Calculated properties

hybrid DFT (HSE06) run on rhombohedral MgSn2WO6 (space group R3) finished: calculated band gap = 2.5 eV
r²SCAN+rVV10 run on rhombohedral AgCuAl2O4 (space group R-3m), (10-14) slab finished: surface energy = 1.3 J/m²
r²SCAN+rVV10 run on trigonal AlZr3Ge2Te3 (space group P3m1) finished: density = 6.02 g/cm³, energy above competing phases = 67 meV/atom, cohesive energy = 4.97 eV/atom, states at Fermi level = 0.22 per eV per atom
DD-RSH-CAM with spin-orbit coupling run on defect chalcopyrite mercury gallium sulfide finished: calculated band gap = 3.1 eV [measured: band gap = 2.79 eV (indirect)]
r²SCAN, against HSE06's band edges run on hexagonal Ac3VO7 (space group P63), Sr_Ac defect finished: defect's acceptor level, above the valence-band top = 1.14 eV, defect's deepest level, from the nearer band edge = 1.14 eV
r²SCAN+rVV10 run on monoclinic Cs2Ba2SrO4 (space group C2/m) finished: density = 5.16 g/cm³, energy above competing phases = 171 meV/atom, cohesive energy = 4.31 eV/atom
r²SCANh run on cubic BaCd26S27 (space group Fm-3m) finished: energy of formation = -0.8 eV per atom
DFT (r2SCAN) run on Cu5Zn8 (space group I-43m) finished: shear modulus = 71 GPa, Young's modulus = 179 GPa [measured: Cu5Zn8 (I-43m): Young's modulus = 186.8 GPa (polycrystal, film, nanoindentation)]
DFT (r2SCAN) run on monoclinic K2Li13CuSi4O16 (space group C2/m) finished: energy of formation = -2.4 eV per atom
hybrid DFT (HSE06) run on SrPtO3 (space group Pnma) finished: calculated least direct gap = 1.75 eV
DFT (r2SCAN) run on orthorhombic Ca2IrPd7Al2 (space group Pmmm) finished: volume = 16 Å³ per atom
PBE0 run on monoclinic LiSr23Zr4O32 (space group Cm) (remark: the magnetic order is undecided) finished: largest atomic moment = 0.34 μB, magnetisation = 0.01 T